ZrTeS₄, Sb_S (next to 2 Te and 1 Zr) in a sheet, 1-in-48 replacement / HLE17 (remark: doubtful: the cells may differ in a second way, such as a distortion that only some of them made, so their differences needn't come from the stated change) / CBM depth below vacuum: 7.06 eV
CrMn3S6 in R-3, Ti substituting for Mn (site 2 of 2), 1 in 9 / r²SCAN+rVV10 / density of states within about 0.4 eV of the Fermi energy: 0.363 states/eV per atom / spin polarisation of the electronic states near the Fermi level: 90.72 % / cell spin magnetic moment: 24 Bohr magnetons / largest on-site spin moment: 4.170 Bohr magnetons
monoclinic intermetallic ScPdIn₂ in No. 12 / PBEsol (remark: doubtful: it relaxed to a cell whose proportions differ from the given one's by over 8%) / cell volume per atom: 19.7 A^3/atom
rhombohedral Te₄O₉ in No. 148 / LDA (remark: doubtful: it includes the strain energy of another functional's geometry) / formation enthalpy: -1.34 eV per atom
YScPt in P-62m / PBEsol / bulk modulus B: 96 GPa
WRu3 in I4/mmm, (100) surface, 5.7 Å film / HSE06 / density of states within about 0.2 eV of the Fermi energy: 0.722 states/eV per atom
AcHO2 in P21/m / MACE-MPA-0 (machine-learned potential) / bulk modulus B: 78 GPa
TaW3Se5Te3 in P3m1, neutral Se interstitial, 48-atom cell, from the pure elements / MACE-MPA-0 (machine-learned potential) (remark: doubtful: it includes the strain energy of another functional's geometry) / formation energy: 2.40 eV
hexagonal intermetallic Ir₃Rh(0001) surface in No. 194, 4.4 Å thick layer / HSEsol / vacuum work function: 5.66 eV
stibnite antimony(III) sulfide / DD-r²SCANH / calculated widest DOS gap near the Fermi level EF: 1.808 eV / calculated E_LUMO − E_HOMO: 1.808 eV [lab value: band gap 1.7 eV (orthorhombic stibnite, single crystal, optical absorption)]
monoclinic Hf₄Ti₂Al₃C₃ (hafnium titanium aluminum carbide) in No. 15, B_C (site 2 of 2), 1-in-6 replacement / PET-OMAD-S (machine-learned potential) / substitution energy: 1.36 eV
ilmenite-type zinc metatitanate in No. 148, Co_Zn, 1-in-8 replacement / OFR2 / calculated widest DOS gap near the Fermi level EF: 1.329 eV / calculated E_LUMO − E_HOMO: 1.329 eV [lab value: undoped ZnTiO3 (R-3): band gap 3.1 eV]